CsLa2CuSe4 (Cmcm): theory against experiment

Volume
- calculated, r2SCAN+rVV10: 29.92 Å³/atom
- calculated, r²SCAN: 30.51 Å³/atom
- calculated, GGA-PBE: 30.81 Å³/atom
- calculated, HSE06: 30.61 Å³/atom
- lab: 29.83 Å³/atom (diffraction)